r2SCAN+D3(BJ) predicts that intermetallic Hf4V5 in I4/mmm, tetragonal has a total magnetic moment per atom of 0.99 μB/atom. HSE06 hybrid DFT predicts that the manganese nickel bismuth sulfide MnNi2Bi3S6 in C2/m, monoclinic has a total magnetic moment per atom of 0.54 μB/atom. rVV10 predicts that the nickel tantalum chloride NiTa2Cl12 in P-1, triclinic (under uniaxial strain of -3.6% in the [100] direction) has a total magnetic moment per atom of 0.13 μB/atom. HSE06 hybrid DFT gives intermetallic Ni7Sn in P-6m2, hexagonal a total magnetic moment per atom of 0.63 μB/atom. Measurements on FeNiSb (C1_b half-Heusler, F-43m) find a saturation moment per atom of 0.787 μB. PBEsol+SOC gives FeNiSb in P-62m (remark: not the ground state) a total magnetic moment per atom of 0.69 μB/atom. optB86b-vdW gives Sr2NiO3F in P4/nmm, tetragonal a total magnetic moment per atom of 0.13 μB/atom. SOGGA predicts that Zr2V2SSe7 in P3m1, trigonal has a total magnetic moment per atom of 0.14 μB/atom. Experiment gives unstrained FePt (P4/mmm) a net moment of 1.7 μB/atom. r2SCAN meta-GGA predicts that L10 iron platinum (under +4.5% shear between [110] and [001]) has a total magnetic moment per atom of 1.77 μB/atom. r2SCAN meta-GGA predicts that the copper gallium manganese selenide Cu2GaMnSe4 in Fmm2, orthorhombic has a total magnetic moment per atom of 0.50 μB/atom. DFT-LDA gives NpSbTe in P4/nmm, tetragonal a total magnetic moment per atom of 1.24 μB/atom. HSE06 hybrid DFT predicts that NiCo6Ge in P-6m2 (+0.75% biaxial strain in the (0001) plane) has a total magnetic moment per atom of 1.52 μB/atom. HSE06 hybrid DFT predicts that nickel indium sulfide (NiIn2S4) in I-4, tetragonal has a total magnetic moment per atom of 0.29 μB/atom. r2SCAN+rVV10 gives ZnMnO2F2 in Cmmm, orthorhombic a total magnetic moment per atom of 0.50 μB/atom. revTPSS gives the zinc copper tin oxide ZnCuSn2O6 in R3, rhombohedral a total magnetic moment per atom of 0.10 μB/atom. DFT-LDA gives the calcium chromium oxide Ca2CrO4 in I4/mmm, tetragonal a total magnetic moment per atom of 0.26 μB/atom. MS1 gives Cs5CoSeO2 in P4/mmm, tetragonal a total magnetic moment per atom of 0.22 μB/atom. GGA-PBEsol predicts that the vanadium telluride VTe5 in Cmcm, orthorhombic has a total magnetic moment per atom of 0.16 μB/atom. GGA-PBEsol predicts that Co2NiCu in P21/m (+1.5% uniaxial strain along [100]) has a total magnetic moment per atom of 0.92 μB/atom. DFT-LDA predicts that the copper platinum fluoride CuPtF6 in P-31c, trigonal has a total magnetic moment per atom of 0.12 μB/atom. GGA-PBEsol predicts that the iron palladium boride FePdB2 in Imma, orthorhombic (ferromagnetic order) has a total magnetic moment per atom of 0.19 μB/atom. BEEF-vdW predicts that intermetallic Fe4ZnGa3 in R-3m, rhombohedral (under uniaxial strain of -2.4% in the [1-100] direction) has a total magnetic moment per atom of 0.52 μB/atom. GGA-PBEsol gives intermetallic CaMn2Sn2 in Fmmm, orthorhombic (cell parameters taken from CaAg2Sn2) a total magnetic moment per atom of 1.33 μB/atom. r2SCAN meta-GGA predicts that CeIr3B in Pm-3m (-0.8% biaxial strain in the (001) plane) has a total magnetic moment per atom of 0.05 μB/atom. GGA-PBEsol predicts that Ag2NiGeSe4 in I-4, tetragonal (ferromagnetic order) has a total magnetic moment per atom of 0.08 μB/atom. B1WC gives Cs2MnF6 in P-3m1 (+1% biaxial strain in the (0001) plane) a total magnetic moment per atom of 0.33 μB/atom. r2SCAN meta-GGA predicts that intermetallic Co3Pd2Ni in Imma, orthorhombic has a total magnetic moment per atom of 1.23 μB/atom. r2SCAN meta-GGA predicts that the cesium manganese fluoride Cs2MnF5 in P4/mmm, tetragonal (biaxially strained by +1.5% in the (001) plane) (remark: not the ground state) has a total magnetic moment per atom of 0.50 μB/atom. HSE06+D3(BJ) gives TiV3SSe7 in Pm (on the lattice of TiMo3SSe7) a total magnetic moment per atom of 0.25 μB/atom. GGA-PBEsol gives the zinc rhodium fluoride ZnRhF6 in P3, trigonal a total magnetic moment per atom of 0.12 μB/atom. r2SCAN meta-GGA gives the lithium cobalt nitride Li4CoN2 in Immm, orthorhombic a total magnetic moment per atom of 0.43 μB/atom. PBEsol+SOC predicts that Co4Ni3Cu in P2/m has a total magnetic moment per atom of 1.04 μB/atom. optB88-vdW predicts that Ba2CoB2O6 in R-3m, rhombohedral (biaxially strained by +2.4% in the (0001) plane) has a total magnetic moment per atom of 0.27 μB/atom.